DFT results

crystal & symmetry & theory & computed band gap E$_{g}$ [eV] & expt. \\
\hline
cubic barium difluoride & - & HSE06 hybrid DFT & 8.8 & band gap = 10.6 eV (probably a direct gap, at 298 K, by two-photon absorption) \\
YZr$_{4}$Bi & Cmcm, No. 63 & r2SCAN meta-GGA & 0.0 & - \\
GaGe14VO32 & Cm & HSE06 hybrid DFT & 2.4 & - \\
Ba$_{2}$AlSbO$_{6}$ & R-3m, No. 166 & HSE06 hybrid DFT & 4.4 & - \\
LaRhBi & Pnma, No. 62 & r2SCAN+rVV10 & 0.0 & - \\
CaSbO2I & P21/m & r2SCAN meta-GGA & 2.9 & - \\
TlHf2Te4 & R3m & r2SCAN+rVV10 & 0.0 & - \\
BaZn(CO$_{3}$)$_{2}$ & R-3, No. 148 & r2SCAN meta-GGA & 4.5 & - \\
antiperovskite Sc$_{3}$InN & Pm-3m, No. 221 & r2SCAN meta-GGA & 0.0 & - \\
CsBaAs & F-43m, No. 216 & HSE06 hybrid DFT & 1.3 & - \\
K3BaH5 & P-3m1 & r2SCAN meta-GGA & 2.1 & - \\
NaZnAs & F-43m, No. 216 & r2SCAN+rVV10 & 0.4 & - \\
BaTi$_{2}$Rh$_{2}$ & I4/mmm, No. 139 & r2SCAN meta-GGA & 0.0 & - \\
NbMoO$_{5}$Cl & Pm, No. 6 & HSE06 hybrid DFT & 3.2 & - \\
BaTa$_{2}$O$_{6}$ (barium metatantalate) & Amm2, No. 38 & HSE06 hybrid DFT & 3.8 & BaTa2O6 (orthorhombic): band gap = 4.1 eV \\
NaLu$_{2}$Ir & Fm-3m, No. 225 & DFT (PBE) & 0.0 & - \\